compound	space group	case	method	calculated energy gap [eV]	experiment
Ba2Zn3	R-3m	on the lattice of Ba2Au3	PBEsol	0.00	-
rhombohedral In3GaP4	R-3m	-	HSE06	0.00	In0.75Ga0.25P (P63mc): band gap 1.6 eV (nanostructure, 10 K, photoluminescence assigned to band-to-band emission)